Computed values

As measured, Ti6O (P-31m) has a volume of 15.43 Å³/atom (diffraction).
Task: estimate the HSE06 result for Ti6O (P-31m).
Answer: average volume per atom 15 Å³/atom

Task: estimate the vdW-DF-cx result for C₁₀H₁₄N₄NiO₁₀ (P-1, no. 2) (pressure: 6 GPa).
Answer: largest single-site spin moment (m_max) 1.540 μB

Q: What does optB88-vdW give for BaSrSn₂Se₄ (P2/m, no. 10)?
A: The conduction-band effective mass is 0.23 mₑ.

Q: What does HSE06 give for Ba₃CaAg₄Se₂Te₂F₄ (I4mm, no. 107) (biaxial ε∥ = +2.4%, (001) plane)?
A: The calculated band gap is 1.9 eV.

Task: estimate the N12 result for Fe₇Pt (I4/mmm, no. 139).
Answer: ΔHf 0.0 eV per atom

Q: What does r2SCAN give for KRbCd₂Ir₂Cl₁₂ (C2, no. 5) (uniaxial strain ∥ [100]: -1%)?
A: The calculated band gap is 2.5 eV.

Task: estimate the r2SCAN result for AlB2-type plutonium diboride (P6/mmm, no. 191) (uniaxial strain ∥ [0001]: +1%) (remark: not the ground state).
Answer: net spin moment 1.5 μB/atom

Task: estimate the PET-OMat-S (machine-learned potential) result for Pd₈Zn₂Pb (C2/m, no. 12).
Answer: average volume per atom 16 Å³/atom

Q: What does PBEsol give for La₂AsN (R-3m, no. 166)?
A: The relative energy vs. P4/mmm ordering is -237.1 meV/atom.

Q: What does r2SCAN give for TaAu₃Ni (C2/c, no. 15)?
A: The average volume per atom is 16 Å³/atom.

Q: What does DSH give for PbSrPBr (R3m) (on the lattice of BaSrPBr)?
A: The calculated band gap is 2.0 eV.

Q: What does HSE06+D3 give for C18H16N2O4 (P-1) (-3% biaxial strain in the (100) plane, other dimensions held)?
A: The calculated lowest direct bandgap is 3.592 eV and the reciprocal of the direction-averaged inverse hole effective mass is 3.668 mₑ.

Task: estimate the rMS-RPBEl result for AgCu4Sn (F-43m).
Answer: DOS near EF (about ±0.2 eV) 0.388 states/eV per atom

Task: estimate the PBEsol result for ScCoC (P4₂/mmc, no. 131) (FM ordering).
Answer: DOS near EF (about ±0.4 eV) 0.647 states/eV per atom and spin polarization around the Fermi energy -6.88 %

Q: What does DD-r2SCANH give for Mg₃Be₂Se₂Te₃ (Imm2, no. 44)?
A: The calculated lowest direct bandgap is 3.427 eV.

Task: estimate the r2SCAN result for Ag₂FeCuP₂O₈ (P-4, no. 81) (constrained to the Ag₂FeCuAs₂O₈ lattice).
Answer: DOS near EF (about ±0.4 eV) 0.186 states/eV per atom, spin polarization around the Fermi energy -99.94 %, Hill shear modulus 24.63 GPa, Hill-averaged Young's modulus 62.94 GPa, elastic stiffness constant C11 131.6 GPa and elastic stiffness constant C12 50.10 GPa